Simulation summary

crystal & symmetry & method & remark & result & measured \\
\hline
V7Pt & Im-3m & r2SCAN+DMFT at 600 K with a fixed double counting & with mostly assumed scattering & κ_el (DMFT, PM phase, T = 600 K) 45.7 W/m·K & - \\
Ba2GeTe2S2 & P21/m & Meep, on r2SCAN+rVV10 with the gap of HSE06 & - & 248 nm extinction ratio as a wire-grid polarizer 38.7 dB; TM transmittance of the wire-grid polarizer at 248 nm 38 % & - \\
SrCd2O3 & Cmcm & DD-r2SCANH with spin-orbit coupling & - & theoretical E_gap 2.77 eV & - \\
Hf3Ni2Si3 & Cmcm & r2SCAN meta-GGA & - & incompressibility 179 GPa & - \\
vanadium dioxide & C2 & r2SCAN+U, at 300 K with vibrations & - & V(300 K) from r2SCAN+U including phonons 11.45 Å³/atom & VO2 (P21/c): volume 9.84 Å³/atom (diffraction) \\
CaMg3Zn & P21/m & r2SCAN meta-GGA & - & net spin moment 0.00 μB per atom & - \\
Zr6In2N & Fm-3m & r2SCAN meta-GGA & - & formation energy from the elements -0.64 eV atom⁻¹ & - \\
BaAgScTe3 & Cmcm & r2SCAN meta-GGA & - & formation energy from the elements -1.34 eV atom⁻¹ & - \\